Simulation summary

- diamond cubic Si (Fd-3m), (110) surface, 9.6 Å film, hydrogen-capped: revTPSS valence band maximum below the vacuum level 4.79 eV
- BeSnP2 (I-42d), (110) surface, 9.5 Å film: r2SCAN+D3(BJ) valence band maximum below the vacuum level 5.45 eV
- zinc-blende GeSi(110) surface, 7.9 Å slab, dangling bonds saturated with H: LDA valence band maximum below the vacuum level 4.70 eV
- BiO<sub>8</sub>Si<sub>2</sub>Ta(100) surface (I-4m2), 3.4 Å thick film: HSE06@PBE valence band maximum below the vacuum level 7.45 eV
- FH<sub>3</sub>Na<sub>4</sub>(110) surface (P4/mmm), 7.2 Å thick film: LDA valence band maximum below the vacuum level 4.58 eV
- Al<sub>3</sub>AsGa<sub>2</sub>P<sub>4</sub>(11-20) surface (R3m), 3.9 Å thick film: PBEsol valence band maximum below the vacuum level 5.76 eV
- As<sub>5</sub>GaIn<sub>4</sub>(100) surface (Imm2), 4.3 Å thick film: PBE valence band maximum below the vacuum level 5.13 eV
- PtO2 (P63mc), sheet, 1 layer: vdW-DF-cx valence band maximum below the vacuum level 7.11 eV
- AlO<sub>3</sub>Sc(100) surface (C2/m), 18.5 Å thick film: LDA valence band maximum below the vacuum level 6.78 eV
- hexagonal Na3Sb (P63/mmc), (0001) surface, 9.5 Å film: HSE06@PBE valence band maximum below the vacuum level 3.17 eV; vs measured: Na3Sb (P63/mmc): ionisation energy = 3.1 eV (film, photoelectric threshold energy, photoemission threshold)
- CaCuP(11-20) surface (P6<sub>3</sub>/mmc), 8.1 Å thick film: PBE valence band maximum below the vacuum level 3.68 eV
- beta-cristobalite SiO2 (I-42d), (110) surface, 7.1 Å film: PBE+D3(BJ) valence band maximum below the vacuum level 8.10 eV; vs measured: SiO2 (amorphous): ionisation energy = 9.4 eV
- MoSeTe (P63mc), sheet, 1 layer: LDA (remark: doubtful) valence band maximum below the vacuum level 5.74 eV
- Al<sub>2</sub>S<sub>3</sub>(10-11) surface (R-3c), 7.5 Å thick film: PBE+D3 valence band maximum below the vacuum level 6.82 eV
- w-BN (P63mc), (11-20) surface, 3.8 Å film: LDA valence band maximum below the vacuum level 6.51 eV
- Cd<sub>2</sub>SeTe(11-20) surface (P3m1), 8.9 Å thick film: LAK valence band maximum below the vacuum level 5.83 eV
- CsInSe<sub>3</sub>(100) surface (P2<sub>1</sub>/c), 8.0 Å thick film: PBEsol valence band maximum below the vacuum level 4.71 eV
- O<sub>4</sub>SiZr(110) surface (F-43m), 11.7 Å thick film: PBEsol valence band maximum below the vacuum level 5.53 eV
- HfSiO4 (F-43m), (110) surface, 5.8 Å film: PBEsol valence band maximum below the vacuum level 7.75 eV
- InN<sub>2</sub>Sc, (100) surface slab, approximately 10 Å thick, {110} in cubic notation, with yttrium replacing the outermost scandium: PBE valence band maximum below the vacuum level 3.22 eV
- BiSbSe<sub>2</sub>Te (C2/m), 2D sheet, thickness of 2 layers: optB86b-vdW valence band maximum below the vacuum level 5.42 eV
- HgZnSe2 (P3m1), (11-20) surface, 6.2 Å film: PBE valence band maximum below the vacuum level 5.71 eV
- Ge<sub>2</sub>Si<sub>3</sub>Sn(11-20) surface (P3m1), 8.1 Å slab, dangling bonds saturated with H: PBE valence band maximum below the vacuum level 4.57 eV
- MgS<sub>4</sub>Zn<sub>3</sub>(11-20) surface (P3m1), 3.8 Å thick film: PBEsol valence band maximum below the vacuum level 6.42 eV
- GaInSe<sub>2</sub> (Cm), 2D sheet, thickness of 2 layers: HSE06@PBE (remark: doubtful) valence band maximum below the vacuum level 5.88 eV
- MoS<sub>4</sub>W (Cm), 2D sheet, thickness of 2 layers: r2SCAN+rVV10 (remark: doubtful) valence band maximum below the vacuum level 5.56 eV
- zinc-blende CdTe(110) surface, 9.4 Å thick film: PBE0@PBE valence band maximum below the vacuum level 6.15 eV; vs measured: ionisation energy = 5.8 eV ((110) face)
- CoMgO<sub>2</sub>(100) surface (Pmn2<sub>1</sub>), 6.6 Å thick film: r2SCAN (remark: not the ground state) valence band maximum below the vacuum level 4.10 eV
- As<sub>2</sub>BGa<sub>2</sub>Sb(11-20) surface (P3m1), 7.8 Å thick film: r2SCAN+D3(BJ)-ATM valence band maximum below the vacuum level 5.07 eV
- B<sub>2</sub>Te<sub>5</sub>(100) surface (I4/m), 12.0 Å thick film: PBE valence band maximum below the vacuum level 5.05 eV
- MoSe<sub>4</sub>W (C2/m), 2D sheet, thickness of 2 layers: HSE06@PBE valence band maximum below the vacuum level 5.17 eV
- FHfN(110) surface (F-43m), 16.3 Å thick film: HSE06@PBE valence band maximum below the vacuum level 5.78 eV